First-principles data

* Cd5Se3Te2 (R3m): PET-OMAD-S (machine-learned potential) mean lattice thermal conductivity at 300 K 3.492 W/(m K), lattice thermal conductivity across the c axis at 300 K 3.594 W/(m K), mean lattice thermal conductivity at 300 K with a single isotope of each element 3.535 W/(m K)
* baddeleyite-type TaNO: PET-OMat-S (machine-learned potential) mean lattice thermal conductivity at 300 K 19.02 W/(m K), mean lattice thermal conductivity at 300 K with a single isotope of each element 19.03 W/(m K)
* CsLi$_2$Sb (Pmmn): PET-OMat-S (machine-learned potential) (remark: doubtful) mean lattice thermal conductivity at 300 K 0.635 W/(m K), mean lattice thermal conductivity at 300 K with a single isotope of each element 0.646 W/(m K)
* wolframite InTaO$_4$ (P2/c): r2SCAN (remark: doubtful: two programs disagree under PBEsol) mean lattice thermal conductivity at 300 K 12.28 W/(m K), mean lattice thermal conductivity at 300 K with a single isotope of each element 12.29 W/(m K)
* rock-salt BaO (Fm$\bar{3}$m): r2SCAN mean lattice thermal conductivity at 300 K 3.658 W/(m K), mean lattice thermal conductivity at 300 K with a single isotope of each element 3.663 W/(m K); vs experiment: thermal conductivity 2.3 W/(m K) (300 K)
* Li3N (Pm-3m), +1.5% uniaxial strain along [001]: PET-MAD-S 1.6+D3(BJ) (machine-learned potential) mean lattice thermal conductivity at 300 K 24.04 W/(m K), lattice thermal conductivity across the c axis at 300 K 24.16 W/(m K), lattice thermal conductivity along the c axis at 300 K 23.80 W/(m K), mean lattice thermal conductivity at 300 K with a single isotope of each element 25.54 W/(m K)
* HfSnO4 (P-421m): PET-OMat-S+D3(BJ) (machine-learned potential) mean lattice thermal conductivity at 300 K 18.04 W/(m K), lattice thermal conductivity across the c axis at 300 K 16.62 W/(m K), lattice thermal conductivity along the c axis at 300 K 20.88 W/(m K), mean lattice thermal conductivity at 300 K with a single isotope of each element 18.32 W/(m K)
* zinc-blende SiGe: PBEsol mean lattice thermal conductivity at 300 K 115.5 W/(m K), mean lattice thermal conductivity at 300 K with a single isotope of each element 159.4 W/(m K)
* wurtzite ZnTe (P6$_3$mc), +3.38% shear, axes [1$\bar{1}$00] and [11$\bar{2}$0]: PET-OMat-S (machine-learned potential) mean lattice thermal conductivity at 300 K 12.18 W/(m K), lattice thermal conductivity across the c axis at 300 K 12.15 W/(m K), lattice thermal conductivity along the c axis at 300 K 12.22 W/(m K), mean lattice thermal conductivity at 300 K with a single isotope of each element 12.54 W/(m K); vs experiment: unstrained ZnTe (F-43m): thermal conductivity 0.18 W/(cm K) (300 K, lattice part), thermal conductivity 18 W/(m K) (300 K)
* wurtzite AlN (P63mc): r2SCAN mean lattice thermal conductivity at 300 K 332.8 W/(m K), lattice thermal conductivity across the c axis at 300 K 344.8 W/(m K), lattice thermal conductivity along the c axis at 300 K 308.9 W/(m K), mean lattice thermal conductivity at 300 K with a single isotope of each element 333.2 W/(m K); vs experiment: thermal conductivity 2.85 W/(cm K) (2H), thermal conductivity 2.85 W/(cm K) (wurtzite, 300 K, highest measured value), thermal conductivity 316 W/(m K) (single crystal, 295 K)
* SrMgSi (F-43m): PET-OMat-S (machine-learned potential) mean lattice thermal conductivity at 300 K 2.722 W/(m K), mean lattice thermal conductivity at 300 K with a single isotope of each element 2.738 W/(m K)
* cubic CdS (F$\bar{4}$3m): PET-OMat-S (machine-learned potential) mean lattice thermal conductivity at 300 K 17.52 W/(m K), mean lattice thermal conductivity at 300 K with a single isotope of each element 18.42 W/(m K); vs experiment: CdS (P63mc): thermal conductivity 20 W/(m K) (283 K, handbook value)
* Ga$_2$AsP (P$\bar{4}$m2), periodic 4/4 multilayer: PET-OMat-S (machine-learned potential) mean lattice thermal conductivity at 300 K 24.06 W/(m K), lattice thermal conductivity across the c axis at 300 K 27.20 W/(m K), lattice thermal conductivity along the c axis at 300 K 17.77 W/(m K), mean lattice thermal conductivity at 300 K with a single isotope of each element 24.63 W/(m K); vs experiment: GaP0.5As0.5 (alloy, F-43m): thermal conductivity 0.14 W/(cm K) (polycrystal, 273 K, Te-, Se- or Si-doped, n = 2-4e18 cm-3)
* MgZnSSe (P6$_3$mc): PET-MAD-S 1.6 (machine-learned potential) mean lattice thermal conductivity at 300 K 15.27 W/(m K), lattice thermal conductivity across the c axis at 300 K 17.68 W/(m K), lattice thermal conductivity along the c axis at 300 K 10.45 W/(m K), mean lattice thermal conductivity at 300 K with a single isotope of each element 16.09 W/(m K)
* AlBAs$_2$ (R3m), +1% (0001) biaxial strain: PET-MAD-S 1.6+D3(BJ) (machine-learned potential) mean lattice thermal conductivity at 300 K 79.15 W/(m K), lattice thermal conductivity across the c axis at 300 K 76.10 W/(m K), lattice thermal conductivity along the c axis at 300 K 85.25 W/(m K), mean lattice thermal conductivity at 300 K with a single isotope of each element 80.01 W/(m K)
* CdHg$_2$Zn$_3$S$_6$ (P3m1): r2SCAN (remark: doubtful) mean lattice thermal conductivity at 300 K 1.292 W/(m K), lattice thermal conductivity along the c axis at 300 K 0.511 W/(m K), mean lattice thermal conductivity at 300 K with a single isotope of each element 1.313 W/(m K)
* Zn$_2$SO (Pmc2$_1$): PBEsol mean lattice thermal conductivity at 300 K 18.36 W/(m K), mean lattice thermal conductivity at 300 K with a single isotope of each element 19.13 W/(m K)
* CaMg2AsP (P3m1), 1 + 1 superlattice: r2SCAN mean lattice thermal conductivity at 300 K 6.248 W/(m K), lattice thermal conductivity across the c axis at 300 K 6.881 W/(m K), lattice thermal conductivity along the c axis at 300 K 4.982 W/(m K), mean lattice thermal conductivity at 300 K with a single isotope of each element 6.361 W/(m K)
* zinc-blende InSb (F$\bar{4}$3m): r2SCAN mean lattice thermal conductivity at 300 K 16.18 W/(m K), mean lattice thermal conductivity at 300 K with a single isotope of each element 16.29 W/(m K); vs experiment: thermal conductivity 18 W/(m K) (1e+17 carriers per cm³, 273 K, n-type)
* LiSrP (P4/nmm): r2SCAN mean lattice thermal conductivity at 300 K 3.736 W/(m K), lattice thermal conductivity across the c axis at 300 K 4.098 W/(m K), lattice thermal conductivity along the c axis at 300 K 3.010 W/(m K), mean lattice thermal conductivity at 300 K with a single isotope of each element 3.780 W/(m K)
* Ca$_4$S$_3$Se (P4/mmm): PET-OMat-S (machine-learned potential) mean lattice thermal conductivity at 300 K 10.64 W/(m K), lattice thermal conductivity across the c axis at 300 K 11.89 W/(m K), lattice thermal conductivity along the c axis at 300 K 8.135 W/(m K), mean lattice thermal conductivity at 300 K with a single isotope of each element 11.10 W/(m K)
* Al2NP (Pmc21), at 4 GPa: PET-OMAD-S (machine-learned potential) mean lattice thermal conductivity at 300 K 48.40 W/(m K), mean lattice thermal conductivity at 300 K with a single isotope of each element 48.41 W/(m K)
* MgZnO$_2$ (Pmmn), +2% (100) biaxial strain: PET-MAD-S 1.6 (machine-learned potential) mean lattice thermal conductivity at 300 K 8.517 W/(m K), mean lattice thermal conductivity at 300 K with a single isotope of each element 8.622 W/(m K)
* Bi$_2$O$_2$Se (I4/mmm): PET-OMAD-S (machine-learned potential) mean lattice thermal conductivity at 300 K 2.540 W/(m K), lattice thermal conductivity across the c axis at 300 K 3.056 W/(m K), lattice thermal conductivity along the c axis at 300 K 1.509 W/(m K), mean lattice thermal conductivity at 300 K with a single isotope of each element 2.558 W/(m K); vs experiment: thermal conductivity 1 W/(m K) (polycrystal, 295 K, measured total), thermal conductivity 1.74 W/(m K) (single crystal, in the basal plane, 300 K, frequency-domain thermoreflectance), thermal conductivity 0.92 W/(m K) (single crystal, along c, 300 K, frequency-domain thermoreflectance)